First-principles data

* K2Cd3Ga3 (space group R3m): PBEsol ΔEf 0.13 eV atom⁻¹
* Ga3AlP4 (space group Cm): r²SCAN+D3(BJ) (remark: doubtful: it includes the strain energy of another functional's geometry) ΔEf -0.55 eV atom⁻¹
* ordered Ga0.75Al0.25As0.75P0.25 (space group Amm2): r2SCAN volume per atom 22.1 Å3/atom
* ordered CdSn0.5Ge0.5As2 (space group P1): PET-OMat-S (machine-learned potential) bulk modulus B 46 GPa
* Fe2Co2PdNi3 (space group Pmm2): r²SCAN+rVV10 calculated energy gap 0.00 eV
* TiCrN2 (space group P-3m1): PET-OMat-S (machine-learned potential) lowest q = 0 optical phonon frequency ν_opt (minus sign if imaginary) 97.08 cm^-1
* ordered Hf0.25Ti0.75O2 (space group C2/m), shear strain of +0.75% between the [100] and [010] directions: PBEsol hole effective mass (harmonic mean over directions) 2.598 m_0, strain-induced change in total energy 0.220 meV/atom, tangential stress 0.864 GPa
* ordered In0.5Ga0.5As (space group P3m1): PBEsol VRH shear modulus G 31.04 GPa, Hill-averaged Young's modulus 79.47 GPa, elastic constant C11 102.8 GPa, elastic constant C12 42.31 GPa, elastic constant C13 30.89 GPa, elastic constant C33 128.8 GPa
* LiNbO3-type LiTaO3, ε_biax = -1.5% in the (0001) plane: HSE06@PBE calculated energy gap 5.71 eV; vs expt.: unstrained LiTaO3 (R3c): band gap 4.7 eV
* Pt3Pd5Si4 (space group P3m1): MACE-MPA-0 (machine-learned potential) volume per atom 15.4 Å3/atom
* CrGaS2I2, sheet: r2SCAN maximum local spin moment 3.009 Bohr magnetons
* InTe (space group P63/mmc): PBE0 calculated energy gap 1.48 eV; vs expt.: InTe (P63/mmc): band gap 2.1 eV (film, 1 layer, scanning tunnelling spectroscopy)
* ordered PbHf0.5Ti0.5O3 (space group P4mm), +0.5% axial strain in the [001] direction: PBEsol strain averaged over the two transverse directions -0.125 %
* KLuSeTe (space group Pmm2): HSE06@PBE calculated energy gap 2.50 eV
* NiFe7 (space group Cmmm), on the lattice of NiCu7: PBE electronic DOS in a window of about ±0.2 eV centered on the Fermi energy 1.075 states/eV per atom, electron spin polarization in an energy window around EF -62.76 %, maximum local spin moment 2.637 Bohr magnetons
* wurtzite InAs (space group P6_3mc): GFN1-xTB (tight binding) volume per atom 28.1 Å3/atom; vs expt.: InAs (F-43m): volume 27.79 Å³/atom (diffraction)
* 4H-SiC (space group P63mc), -0.8% uniaxial strain along [0001]: Tersoff (force field) volume per atom 10.3 Å3/atom; vs expt.: unstrained SiC (R3m): volume 10.35 Å³/atom (diffraction)
* arsenopyrite FeAsS, ε_biax = -1.5% in the (100) plane: PET-OMat-S (machine-learned potential) volume per atom 14.1 Å3/atom; vs expt.: unstrained FeAsS (P21/c): volume 14.62 Å³/atom (diffraction)
* InScZnO4 (space group R3m): MACE-MPA-0 (machine-learned potential) bulk modulus B 135 GPa
* CsAu3O2 (space group P-3m1): PBE hole effective mass (harmonic mean over directions) 0.646 m_0, VRH shear modulus G 2.11 GPa, Hill-averaged Young's modulus 5.88 GPa, elastic constant C11 19.51 GPa, elastic constant C12 11.21 GPa, elastic constant C13 4.79 GPa
* Cs2Te (space group Fm-3m): LDA VRH shear modulus G 3.99 GPa, Hill-averaged Young's modulus 10.88 GPa, elastic constant C11 19.47 GPa, elastic constant C12 10.44 GPa, elastic constant C44 3.67 GPa
* ScSbSeTe2 (space group R3m): PBE+D3(BJ) N(EF) 0.010 states/eV per atom
* Ru5GeSi2 (space group P2/m), ε_biax = -2% in the (100) plane: PBE (remark: doubtful: the average over energy may be far from the value at the Fermi level itself, and can even change the other way) electronic DOS in a window of about ±0.4 eV centered on the Fermi energy 0.745 states/eV per atom
* ordered Sn0.25Ge0.25Si0.5O2 (space group P3), at p = 4 GPa: r2SCAN electron effective mass 0.56 m_0
* ordered Mg0.5Zn0.5SiO3 (space group C2/c), shear strain of +2.25% between the [100] and [010] directions: rigid-ion Morse (force field) strain-induced change in total energy 0.824 meV/atom, tangential stress 1.054 GPa
* wolframite NiWO4, +0.75% axial strain in the [001] direction: PBEsol+U electron effective mass 1.16 m_0
* ordered Si0.5Sn0.5 (space group Imm2): GFN1-xTB (tight binding) volume per atom 28.7 Å3/atom
* GaAlBP3 (space group P3m1): PBEsol volume per atom 17.3 Å3/atom
* TiNb2N3 (space group C2/m): r²SCAN+D3(BJ) calculated energy gap 0.00 eV
* T1-phase NaNbO3 (space group Cmcm), ε_biax = -3% in the (001) plane: MS2 electron effective mass 0.43 m_0
* YAl4BN6 (space group P3m1), at p = 3 GPa: r2SCAN (remark: doubtful) hole effective mass (harmonic mean over directions) 0.935 m_0
* WTiSSe3 (space group P3m1): PBE+D3(BJ) volume per atom 19.7 Å3/atom